Simulation summary

Task: estimate the PET-MAD-S 1.6 (machine-learned potential) result for Bi2Se [P-3m1, #164] ((10-10)-plane biaxial strain: +1%).
Answer: mean atomic volume 32 A^3/atom

Q: What does optB88-vdW give for ordered Hf0.8Ti0.2N [R-3m, #166]?
A: The mean atomic volume is 11 A^3/atom.

When unstrained ZnAl2O4 (Fd-3m) is measured, the volume is 9.46 Å³/atom (diffraction).
Q: What does MACE-MPA-0 (machine-learned potential) give for ZnAl2O4 spinel [Fd-3m, #227] ((001)-plane biaxial strain: +1.5%)?
A: The mean atomic volume is 10 A^3/atom.

Task: estimate the PBE result for TlAg3Se2 [C2/m, #12].
Answer: mean atomic volume 25 A^3/atom

As measured, SrS (Fm-3m) at ambient pressure has a volume of 27.14 Å³/atom (diffraction).
Task: estimate the PET-OMat-S (machine-learned potential) result for rock-salt SrS [Fm-3m] (at 4.5 GPa).
Answer: mean atomic volume 26 A^3/atom

Q: What does LDA give for ZnSnO3 [R3m, #160] ((0001)-plane biaxial strain: +2.4%)?
A: The mean atomic volume is 12 A^3/atom.

Q: What does PBE give for Pt2CuAl [I-4m2, #119]?
A: The mean atomic volume is 14 A^3/atom.

As measured, Ag3In (Pm-3m) has a volume of 17.79 Å³/atom (diffraction).
Q: What does LDA give for L12 Ag3In?
A: The mean atomic volume is 17 A^3/atom.